Computed values

| Compound | Space group | Functional | Remark | Formation energy [eV/atom] | measured |
|---|---|---|---|---|---|
| BeMg3S4 | I-42m | PET-OMAD-S (machine-learned potential) | - | -1.31 | - |
| cubic Cu₃AsSe₄ | P4̄3m | GGA-PBEsol | - | -0.13 | Cu3AsSe4 (I-42m): formation enthalpy -150 kJ/mol (at 298 K, by electromotive force measurements) |
| tetragonal CaAl₂Te₄ | I422 | PBEsol+D3(BJ) | - | -0.72 | - |
| MgScCu2 | Fm-3m | HSE06 | - | -0.20 | - |
| monoclinic ZrSc₅C₃ | Cm | r²SCAN | - | -0.66 | - |
| monoclinic Na₃LiSr₂O₄ | Cm | SevenNet-0 (machine-learned potential) | - | -1.89 | - |
| K2MnI5Br | I4mm | GGA-PBEsol | - | -1.03 | - |
| orthorhombic Mo₅RuPtAl | Pmm2 | HSE06 | - | -0.18 | - |
| orthorhombic Nb₃Mo₃RuRh | Pmm2 | HSE06 | - | -0.15 | - |
| monoclinic LiC₂Se₂ | C2/m | AM05 | doubtful: it includes the strain energy of another functional's geometry | 0.12 | - |
| rhombohedral In₃BPSb₃ | R3m | LDA | doubtful: it includes the strain energy of another functional's geometry | 0.21 | - |
| rhombohedral MgSrPdAg | R3m | LDA | - | -0.44 | - |
| PtPd3 | Cmmm | GGA-PBEsol | - | -0.02 | - |
| orthorhombic Mg₃SSe₂ | Immm | GGA-PBEsol | - | -1.33 | - |
| orthorhombic La₄Pt₂SiGe₅ | Fmm2 | PET-OMat-S (machine-learned potential) | - | -0.95 | - |
| L11 PdPt | R3̄m | RPA@r2SCAN | - | -0.08 | - |